PET-OMat-S+D3(BJ) (machine-learned potential) run on WMoS2Se2 (P3m1), +1% biaxial strain in the (0001) plane finished: average volume per atom = 18.9 A^3/atom
LDA run on hcp Ru (P63/mmc), +1.5% biaxial strain in the (10-10) plane finished: average volume per atom = 13.3 A^3/atom [lab value: unstrained Ru (P63/mmc): volume 13.57 Å³/atom (diffraction)]
LDA run on Pb₇Se₆Te (C2/m) finished: average volume per atom = 27.7 A^3/atom
PET-OMAD-S (machine-learned potential) run on zinc silicon arsenide (P3m1) finished: average volume per atom = 21.7 A^3/atom
PBE run on Ba2TiTaO6 (P4/mmm) finished: average volume per atom = 13.6 A^3/atom
PBEsol run on In2GaP2As (P3m1) finished: average volume per atom = 24.5 A^3/atom
PBEsol run on CuAu-ordered Al₀.₅Ga₀.₅N (P4̄m2) finished: average volume per atom = 10.9 A^3/atom
PBE run on Ni₃Pb₂S₂ (R3̄m), +1.5% biaxial strain parallel to (0001) finished: average volume per atom = 18.6 A^3/atom [lab value: unstrained Ni3Pb2S2 (R-3m): volume 17.51 Å³/atom (diffraction)]